CaAg₂S₂ [#164], at 5 GPa by GW (G0W0 from HSE06) => calculated smallest direct gap 2.210 eV, median energy of the optical transitions 6.817 eV
Cd₂GeSiAs₄ [#121], on the lattice of Cd2SnSiAs4 by hybrid DFT (HSE06) => calculated band gap 0.00 eV
rock-salt GaTe by DFT (LDA) => bulk modulus 61 GPa; vs measured: GaTe (C2/m): bulk modulus = 36.1 GPa (high-pressure diffraction)
Nb7In [Cmmm], at 3 GPa by PBEsol+DMFT => calculated band gap 0.00 eV
Co₄Ag₃ [#139] by v2-sregTM => density of states within about 0.2 eV of the Fermi level 0.650 states/eV per atom, spin polarisation near the Fermi level -61.75 %, largest spin moment on one atom 1.758 μB
RuGa [#71] by r2SCAN+SOC => volume 14.2 Å³/atom; vs measured: RuGa (Pm-3m): volume = 13.64 Å³/atom (diffraction)
Ga₂BAs₂Sb [#156] by DFT (r2SCAN) => energy of formation -0.05 eV/atom
Li₃Cu₃P₂S₈ [#1] by DFT (PBEsol) (remark: doubtful) => hole mass (harmonic mean over directions) 0.756 m_e
BaSrCaRuO₆ [#216] by MACE-MPA-0 (machine-learned potential) (remark: not the ground state) => volume 14.6 Å³/atom
CN [Pnnm] by hybrid DFT (HSE06) => volume 6.1 Å³/atom
alpha-Co [#194] by DFT (r2SCAN) => net moment 1.76 μB/atom; vs measured: saturation moment per atom = 1.7 μB (hcp)
CaCoGe [P4/nmm], at 9 GPa by HSE12s => volume 16.9 Å³/atom
In3GaTe3Se [Cm] by DFT (PBEsol) => volume 27.0 Å³/atom
Cd₆S₂SeTe₃ [#156], -1.6% biaxial strain in the (10-10) plane by PET-MAD-S 1.6+D3(BJ) (machine-learned potential) => energy relative to the unstrained cell 3.050 meV/atom, mean in-plane stress, positive in tension -1.008 GPa
YAuOS [#67], +2% biaxial strain in the (001) plane by PET-OMat-S+D3(BJ) (machine-learned potential) => energy relative to the unstrained cell 7.005 meV/atom, mean in-plane stress, positive in tension 3.060 GPa
SiO₂ [#180], +1.2% uniaxial strain along [0001] by hybrid DFT (HSE06) => mean transverse strain -0.490 %